DFT results

BaZrAs2O8 (C2/m), Y substituting for Ba, sublattice concentration 1/4 by r2SCAN meta-GGA (remark: doubtful: the moment doesn't fit the electron count, so bands are partly filled on this k-mesh) => net magnetic moment of the simulation cell (spin only) 0.630 μ_B, largest atomic spin magnetic moment 0.060 μ_B
Co2AgCu (R-3m), (11-20) facet, film 5.2 angstroms in thickness by EAM (force field) => surface energy σ 1.55 J m-2
Pt4Pd5Zn4 (I4/m), (110) facet, film 20.5 angstroms in thickness by DFT (PBEsol) => average DOS within approximately ±0.2 eV of the Fermi level 0.619 states/eV per atom
Nb2PtSi2 (P4/mbm), neutral Nb vacancy, periodic cell with 30 atoms by r2SCAN meta-GGA => average DOS within approximately ±0.4 eV of the Fermi level 0.470 states/eV per atom
MgSc2Sn (P4/mmm), neutral Mg vacancy, 32-atom supercell, referenced to the pure elements by HSE06 hybrid DFT (remark: doubtful: it includes the strain energy of another functional's geometry) => defect formation energy 1.01 eV
MgY2Ga2 (P4/mbm), (100) facet, film 7.3 angstroms in thickness by HSE06 hybrid DFT (remark: doubtful) => average DOS within approximately ±0.2 eV of the Fermi level 0.709 states/eV per atom
Pt2CuZn (I4/mmm), (100) facet, film 4.0 angstroms in thickness by r²SCAN+SOC => average DOS within approximately ±0.2 eV of the Fermi level 0.583 states/eV per atom
Ga7Te10 (R32), Li substituting for Ga (site 2 of 3), sublattice concentration 1/14 by r²SCAN+SOC (remark: doubtful: it includes the strain energy of another functional's geometry) => ΔE_sub -0.75 eV
MgAl2GeO6 (C2/c), (010) surface, 10.2 Å film by HISS => E_vac − E_VBM 7.67 eV
ZrCo4Ge6 (I-42m) by HSE06 hybrid DFT (remark: doubtful: it includes the strain energy of another functional's geometry) => E_f -0.11 eV atom⁻¹
Sr2Rh (Fm-3m) by r2SCAN meta-GGA => average DOS within approximately ±0.2 eV of the Fermi level 0.960 states/eV per atom, ⟨vF⟩ 3.301 10⁵ m/s
Cs2OsO2Cl4 (I4/mmm), (100) facet, film 14.4 angstroms in thickness by SG4 => E_vac − E_VBM 5.60 eV
SrPdSn3 (I4mm) by r2SCAN meta-GGA => lattice parameter a 4.833 angstrom, length of lattice vector c 11.28 angstrom [observed: a = 4.79, c = 11.23 Å (diffraction)]
Ba2PtCuSb2 (P-6m2), Sn substituting for Sb (next to 3 Pt), sublattice concentration 1/8 by r2SCAN meta-GGA => lattice parameter a 4.574 angstrom, length of lattice vector c 9.823 angstrom, average distance from the dopant site to its 3 nearest neighbors 2.620 angstrom, change in average atomic volume 0.038 %
MgSnGe2O6 (C2/c), (001) surface, 10.7 Å film by HSE06 hybrid DFT => theoretical direct gap Eg,dir 3.933 eV
Pd5Au2Ag (Pbam), Cd substituting for Ag, sublattice concentration 1/4 by r2SCAN meta-GGA => ΔE_sub -1.03 eV
BiGaO3 (Pnma), (100) facet, film 8.4 angstroms in thickness by r2SCAN meta-GGA => surface energy σ 0.83 J m-2
Pb2SnS2Se (P-3m1), (11-20) facet, film 8.4 angstroms in thickness by DFT-LDA => CBM depth below vacuum 3.79 eV
face-centered tetragonal indium metal, Bi at a substitutional site, sublattice concentration 1/32 by optPBE-vdW => ΔE_sub 0.07 eV
Hf2Mo2C3 (C2/m) by vdW-DF3-opt2 => average DOS within approximately ±0.2 eV of the Fermi level 0.428 states/eV per atom
TlAlSe2 (I4/mcm) by r²SCAN+rVV10 => compression modulus 35 GPa
MnAu5In (P4/mmm), neutral Mn vacancy, periodic cell with 28 atoms by HSE06 hybrid DFT => average DOS within approximately ±0.4 eV of the Fermi level 0.302 states/eV per atom, spin polarisation in the vicinity of the Fermi level -1.22 %, net magnetic moment of the simulation cell (spin only) 14.29 μ_B, largest atomic spin magnetic moment 4.615 μ_B
TiCoAgAl (P4mm) by DFT (PBEsol) (remark: without LO-TO splitting) => ω_max(Γ) 316 cm-1
AgCu2 (I4/mmm) by r2SCAN meta-GGA => lattice parameter a 2.722 angstrom, length of lattice vector c 10.92 angstrom
HfCrAl4 (Pmma), neutral N interstitial, periodic cell with 24 atoms by r2SCAN meta-GGA => greatest distance moved by any host atom 0.260 angstrom
LiBeSb (Cmc21), Hg substituting for Li, sublattice concentration 1/8 by DFT (PBEsol) => ΔE_sub 2.52 eV
Ta5TiC5Si (Cm), neutral interstitial C, 36-atom supercell, referenced to the pure elements by vdW-DF2 (remark: doubtful: it includes the strain energy of another functional's geometry) => defect formation energy 1.85 eV
Cr4AuGeC2 (P-6m2), (11-20) facet, film 7.2 angstroms in thickness by r2SCAN meta-GGA (remark: doubtful) => magnetization M 0.83 μ_B/atom
ferroelectric lithium metatantalate, Rh substituting for Li, sublattice concentration 1/8 by HSE06 hybrid DFT (remark: doubtful: it includes the strain energy of another functional's geometry) => ΔE_sub 4.82 eV
Ba3CuIn (C2/m) by HSE06 hybrid DFT (remark: doubtful: it includes the strain energy of another functional's geometry) => E_f -0.17 eV atom⁻¹
In4GaAs3Sb2 (R3m), (11-20) facet, film 6.6 angstroms in thickness by DFT-LDA (remark: doubtful: it includes the strain energy of another functional's geometry) => surface energy σ 0.57 J m-2
Ta5W (Cmmm), (010) facet, film 6.9 angstroms in thickness by DFT (PBEsol) => surface energy σ 2.69 J m-2